Simulation summary

Formula & Symmetry & System & Theory & Remark & Result & expt. \\
\hline
hexagonal BaRh$_{3}$Zn$_{2}$ & P6/mmm, hexagonal & - & vdW-DF-C09 & - & cell volume per atom 18 Å^3/atom & - \\
orthorhombic Hf$_{3}$AlN & Cmcm, orthorhombic & - & r²SCAN & - & cell volume per atom 17 Å^3/atom & - \\
tetragonal ZrScTi$_{2}$V$_{2}$Ru$_{2}$ & P-4m2, tetragonal & - & GGA-PBEsol & - & cell volume per atom 16 Å^3/atom & - \\
Co7Al & Fm-3m & - & r²SCAN & - & net spin moment 1.4 μB per atom & - \\
orthorhombic ZnSnAsP & I2$_{1}$2$_{1}$2$_{1}$, orthorhombic & +3.6% uniaxial deformation along [100], cell otherwise fixed & GLLB-SC & - & electron effective mass m* 0.04 m_0 & - \\
monoclinic GeH$_{3}$BCl$_{5}$AsSi & P2$_{1}$/m, monoclinic & P = 1 GPa & r2SCAN-L & doubtful & directionally averaged hole effective mass (harmonic mean) 1.766 m_0 & - \\
cubic NbMnIrAl & F-43m, cubic & - & GGA-PBEsol & - & DOS within ~0.2 eV of E$_{F}$ 0.122 states/eV per atom; G$_{H}$ 116.2 GPa; aggregate Young's modulus Y (VRH) 301.0 GPa; single-crystal elastic constant C11 399.6 GPa; single-crystal elastic constant C12 167.6 GPa; single-crystal elastic constant C44 116.3 GPa & - \\
monoclinic Ba$_{2}$Rh$_{2}$Zn & C2/c, monoclinic & - & PET-MAD-S 1.6 (machine-learned potential) & - & bulk elastic modulus 59 GPa & - \\
hexagonal TiIrGe & P-6m2, hexagonal & - & GGA-PBEsol & - & polycrystalline longitudinal sound velocity 5.260 km/s; polycrystalline shear wave velocity 2.684 km/s; Debye temperature from elastic constants 365.2 K & TiIrGe (Pnma): Debye temperature 399 K (polycrystal, calorimetric, T^3 term of low-temperature specific heat) \\
monoclinic CrCo$_{2}$ & Cm, monoclinic & P = 4 GPa & PBEsol+DMFT & - & max. long-lived d moment (PM state) 0.292 Bohr magnetons; largest unscreened (instantaneous) d-shell local moment 2.026 Bohr magnetons; quasiparticle mass enhancement 1.504 & - \\
hexagonal Pt$_{2}$In & P6$_{3}$/mmc, hexagonal & biaxially strained by -2% in the (0001) plane & r²SCAN & - & cell parameter a 4.457 Å; unit-cell parameter c 5.751 Å; calculated density 16.95 g/cm³; average nearest-neighbor distance 2.674 Å; shortest Pt nearest-neighbour distance 2.573 Å; maximum first-shell bond length around platinum 2.948 Å & - \\
Sr2In & P-62m & - & HSE12 & - & bulk elastic modulus 22 GPa & - \\
PbGe2SSe2 & Imm2 & - & GGA-PBEsol & - & optical reflectivity at a wavelength of 589 nm 59.29 %; refractive index at 589 nm 5.609; absorption index k at 589 nm 3.381; refractive index at 193 nm 1.187; absorption index k at 193 nm 1.721 & - \\
MnFe3Te4 & P-42m & - & mBEEF & - & net spin moment 0.0 μB per atom & - \\
β-trilithium tantalate & C2/c, monoclinic & - & HSE12 & - & calculated E$_{g}$ (direct) 6.796 eV & smallest direct gap 4.85 eV (diffuse reflectance) \\
rhombohedral Ta$_{6}$Pt$_{7}$ & R-3m, rhombohedral & - & OFR2 & - & DOS within ~0.4 eV of E$_{F}$ 0.772 states/eV per atom & - \\